crystal & symmetry & system & method & remark & volume [Å³/atom] & experimental value \\
\hline
CuNiP & F-43m & - & GGA-PBEsol & - & 12.3 & - \\
SrPtAgGe$_{2}$ & I-4m2 & - & PBEsol+U & - & 20.2 & - \\
Cd$_{5}$S$_{4}$Se & R3m & at p = 6 GPa & LDA & - & 23.1 & - \\
Ti$_{3}$Co$_{2}$Ga & P4/mmm & - & MACE-MPA-0 (machine-learned potential) & - & 14.1 & - \\
In$_{2}$GaBBi$_{2}$Sb$_{2}$ & Pmm2 & - & LDA & - & 29.0 & - \\
Na$_{2}$SrOsO$_{6}$ & Fm-3m & - & GGA-PBEsol & - & 15.3 & - \\
AlB2N3 & Imm2 & - & PET-MAD-S 1.6+D3(BJ) (machine-learned potential) & - & 7.2 & - \\
ilmenite-type lithium metaniobate & R-3 & - & PET-OMat-S (machine-learned potential) & - & 11.6 & volume = 11.26 Å³/atom (diffraction) \\
Er$_{2}$PdAg & P4/mmm & - & GGA-PBEsol & - & 21.6 & - \\
Na$_{3}$SH & Pm-3m & - & PET-OMat-S (machine-learned potential) & - & 17.4 & - \\
Ru2Ge3 & P-4c2 & - & HSE & - & 15.0 & volume = 14.76 Å³/atom (diffraction) \\
Mg2Mn2S3Se & R3m & - & HSE & not the ground state & 23.6 & - \\
ZrNbSn & I4/mmm & biaxial ε$_{∥}$ = +3%, (110) plane & r2SCAN+D3(BJ)-ATM & - & 22.0 & - \\
Mg$_{2}$CdZnSe$_{4}$ & Cm & biaxial ε$_{∥}$ = +0.8%, (001) plane & r²SCAN & - & 26.2 & - \\
TiMo2Mn & F-43m & - & GGA-PBEsol & - & 14.0 & - \\
CdSnZn$_{2}$Te$_{4}$ & I-4 & uniaxial [001] strain of +0.75% & r2SCAN+D3(BJ)-ATM & - & 33.7 & - \\
AlB2P2As & Imm2 & at 7.5 GPa & N12 & - & 13.8 & - \\
V$_{2}$CuAl & P4/mmm & - & PET-OMat-S (machine-learned potential) & - & 13.2 & - \\
CaSrSeTe & R3m & - & SCAN+rVV10 & - & 31.3 & - \\
rutile iridium(IV) oxide & - & uniaxial [100] strain of +2% & GGA-PBEsol & - & 10.5 & unstrained IrO2 (P42/mnm): volume = 10.68 Å³/atom (diffraction) \\
Cd$_{6}$S$_{2}$Te$_{3}$Se & P1 & - & SevenNet-l3i5+D3(BJ) (machine-learned potential) & - & 30.2 & - \\
Ba$_{2}$H$_{3}$I & P-3m1 & - & SevenNet-0 (machine-learned potential) & - & 24.2 & - \\
MgHg$_{3}$SeTe$_{3}$ & Amm2 & - & optPBE-vdW & - & 35.1 & - \\
Hg$_{3}$CdSe$_{2}$Te$_{2}$ & Pmm2 & - & PET-OMat-S (machine-learned potential) & - & 33.7 & - \\